Calculated properties

Compound, Space group, System, Method, Atomic volume [A^3/atom], experimental value
trigonal BAl3SbAs3, P3m1, -, PBEsol, 22.1, -
tetragonal Y2Cu2In, P4/mbm, +2.4% uniaxial strain along [110], SG4, 20.7, -
rhombohedral Ca2Ir3Si, R-3m, -, MACE-MPA-0 (machine-learned potential), 17.5, -
cubic TaIrCoCu, F-43m, -, MACE-MPA-0 (machine-learned potential), 13.9, -
orthorhombic vanadium(IV) sulfide, Fmm2, -, rev-vdW-DF2, 17.1, -
trigonal YScCu2O4, P-3m1, -1.2% biaxial strain in the (0001) plane, PBEsol, 13.6, -
monoclinic GaBr2I, C2/m, at 2 GPa, rev-vdW-DF2, 32.2, -
cubic tribarium tungstate, Fm-3m, -, MACE-MPA-0 (machine-learned potential), 18.1, -
orthorhombic CI2Se4, Pna21, at 4 GPa, rVV10, 25.8, -
hexagonal UHg2, P6/mmm, -, PET-OMat-S (machine-learned potential), 23.4, volume = 23.00 Å³/atom (diffraction)
C14H4S12, P-1, -, r2SCAN+D3(BJ), 15.1, "volume = 15.67 Å³/atom (292 K, diffraction)"
tetragonal Pt8Cu, I4/mmm, -, MACE-MPA-0 (machine-learned potential), 15.3, -
tetragonal Mg2AgAlTe4, I-42m, -, PBEsol, 31.6, -
FeNi2Ga, P4/mmm, -, PBEsol, 11.3, -
FeNiSe, P-3m1, -, rev-vdW-DF2, 15.5, -
orthorhombic Y4GeBiSe2, Imma, Imma order with 62% unlike pairs, PET-OMAD-S (machine-learned potential), 25.5, -
cubic silver tetracyanoborate, P-43m, at 1.5 GPa, PBEsol, 17.8, -
tetragonal Pd7PbP2, I4/mmm, +1.2% biaxial strain in the (001) plane, PET-OMat-S (machine-learned potential), 16.5, -
tetragonal Na4TeO5, I4, +0.5% biaxial strain in the (110) plane, HSE06, 13.0, unstrained Na4TeO5 (P-1): volume = 11.88 Å³/atom (diffraction)
tetragonal Hf3VCo4, P4/mmm, +1% biaxial strain in the (001) plane, PBEsol, 14.4, -
Hf3Rh, Pm-3n, -, LDA, 18.3, -
Ru6Cd5P, Immm, at 5 GPa, r2SCAN, 15.5, -
monoclinic SnSi4Ge4C, Cm, -, r2SCAN, 19.9, -
tetragonal calcium dicarbide, I4/mmm, +4.5% biaxial strain in the (001) plane, SevenNet-0+D3(BJ) (machine-learned potential), 17.0, unstrained CaC2 (P-1): volume = 16.32 Å³/atom (diffraction)